Simulation summary

DFT-LDA run on BaCaTi2O6 (space group Fm-3m) (remark: without LO-TO splitting) finished: highest optical phonon frequency at Γ = 828 cm-1
MACE-MPA-0 (machine-learned potential) run on W3Ag (space group P2/m) (remark: without LO-TO splitting) finished: highest optical phonon frequency at Γ = 157 cm-1
GFN1-xTB (tight binding) run on wurtzite GaN (space group P63mc), +1.5% uniaxial strain along [11-20], other dimensions held (remark: without LO-TO splitting) finished: highest optical phonon frequency at Γ = 455 cm-1; vs measured: unstrained GaN (P63mc): highest zone-centre phonon = 692 cm⁻¹ (300 K, inelastic x-ray scattering)
GGA-PBE run on NiCuZn2 (space group Pmmm), +1.2% biaxial strain in the (010) plane (remark: without LO-TO splitting) finished: highest optical phonon frequency at Γ = 227 cm-1
DFT-LDA run on WNi (space group P4/mmm), +1.6% biaxial strain in the (001) plane, other dimensions held (remark: without LO-TO splitting) finished: highest optical phonon frequency at Γ = 210 cm-1
GGA-PBEsol run on zinc-blende ZnSe (space group F-43m), +3% biaxial strain in the (001) plane (remark: without LO-TO splitting) finished: highest optical phonon frequency at Γ = 203 cm-1; vs measured: unstrained ZnSe (zinc blende, F-43m): highest zone-centre phonon = 205 cm⁻¹ (powder, 300 K, Raman scattering)
SevenNet-l3i5 (machine-learned potential) run on ordered GaP0.25As0.75 (space group Cm) (remark: without LO-TO splitting) finished: highest optical phonon frequency at Γ = 318 cm-1
GGA-PBEsol run on ordered PbS0.5Se0.5 (space group P4/mmm), -1% uniaxial strain along [001] (remark: without LO-TO splitting) finished: highest optical phonon frequency at Γ = 113 cm-1
PET-OMAD-S (machine-learned potential) run on B3 TiC (remark: without LO-TO splitting) finished: highest optical phonon frequency at Γ = 570 cm-1
SevenNet-l3i5 (machine-learned potential) run on cubic BaTiO3 (space group Pm-3m), -2.4% uniaxial strain along [110] (remark: without LO-TO splitting) finished: highest optical phonon frequency at Γ = 479 cm-1; vs measured: unstrained BaTiO3 (P4mm): highest zone-centre phonon = 515 cm⁻¹ (single crystal, Raman)
DFT-LDA run on hexagonal NiTe, -3% uniaxial strain along [0001] (remark: without LO-TO splitting) finished: highest optical phonon frequency at Γ = 250 cm-1
GGA-PBEsol run on Cr2Tl (space group I4/mmm) (remark: without LO-TO splitting) finished: highest optical phonon frequency at Γ = 334 cm-1
PET-OMAD-S (machine-learned potential) run on SnSi5 (space group P3m1), -2.4% biaxial strain in the (0001) plane (remark: without LO-TO splitting) finished: highest optical phonon frequency at Γ = 490 cm-1
GGA-PBEsol run on ordered Zr0.75Ti0.25O2 (space group P-43m) (remark: without LO-TO splitting) finished: highest optical phonon frequency at Γ = 725 cm-1
GGA-PBE run on ordered Sn0.25Si0.75O2 (space group C2) (remark: without LO-TO splitting) finished: highest optical phonon frequency at Γ = 1155 cm-1
PET-OMAD-S (machine-learned potential) run on Al6PAs4Sb (space group R3) (remark: without LO-TO splitting) finished: highest optical phonon frequency at Γ = 404 cm-1
GGA-PBEsol run on Ce3ZrO8 (space group C2/m), at 20 GPa (remark: without LO-TO splitting) finished: highest optical phonon frequency at Γ = 639 cm-1
PBEsol+D3 run on CuPt-ordered Ga0.5In0.5As (remark: without LO-TO splitting) finished: highest optical phonon frequency at Γ = 253 cm-1
GGA-PBE run on K3Au3Sb2 (space group R-3m), +1.5% uniaxial strain along [0001], other dimensions held (remark: without LO-TO splitting) finished: highest optical phonon frequency at Γ = 177 cm-1
GGA-PBE run on rock-salt ZrC (space group Fm-3m), +4.5% uniaxial strain along [001], other dimensions held (remark: without LO-TO splitting) finished: highest optical phonon frequency at Γ = 414 cm-1; vs measured: unstrained ZrC (Fm-3m): zone-centre TO phonon = 13 THz, or 434 cm⁻¹ (zone-centre optical mode, TO and LO not distinguished)
Tersoff (force field) run on ordered Ge0.75Si0.25 (space group P-4m2), +0.75% uniaxial strain along [100] (remark: without LO-TO splitting) finished: highest optical phonon frequency at Γ = 433 cm-1
GGA-PBE run on AgSbS2 (space group R3m) (remark: without LO-TO splitting) finished: highest optical phonon frequency at Γ = 303 cm-1
GGA-PBEsol run on ordered Sc0.75In0.25N (space group Cmmm), +1.2% biaxial strain in the (001) plane (remark: without LO-TO splitting) finished: highest optical phonon frequency at Γ = 605 cm-1
GGA-PBE run on YScO3 (space group R-3c) (remark: without LO-TO splitting) finished: highest optical phonon frequency at Γ = 670 cm-1
MACE-MPA-0 (machine-learned potential) run on ScCu4In3O8 (space group C2/m) (remark: without LO-TO splitting) finished: highest optical phonon frequency at Γ = 624 cm-1
SevenNet-0 (machine-learned potential) run on Sr3Hf2TaO9 (space group P-3m1) (remark: without LO-TO splitting) finished: highest optical phonon frequency at Γ = 712 cm-1
PET-OMat-S (machine-learned potential) run on In2GaPSb2 (space group P3m1) (remark: without LO-TO splitting) finished: highest optical phonon frequency at Γ = 288 cm-1
DFT-LDA run on Al3PAs2 (space group I-4m2) (remark: without LO-TO splitting) finished: highest optical phonon frequency at Γ = 428 cm-1
GGA-PBEsol run on ordered Ge0.5Si0.5C (space group P3m1), +3.6% biaxial strain in the (11-20) plane, other dimensions held (remark: without LO-TO splitting) finished: highest optical phonon frequency at Γ = 715 cm-1
GGA-PBE run on HgZnSSe (space group R3m), +3% biaxial strain in the (0001) plane (remark: without LO-TO splitting) finished: highest optical phonon frequency at Γ = 247 cm-1
PET-OMat-S (machine-learned potential) run on MnFe2Co9 (space group P4/mmm) (remark: without LO-TO splitting) finished: highest optical phonon frequency at Γ = 280 cm-1
PET-OMat-S (machine-learned potential) run on AgFeC2O6 (space group R-3) (remark: not the ground state; without LO-TO splitting) finished: highest optical phonon frequency at Γ = 1354 cm-1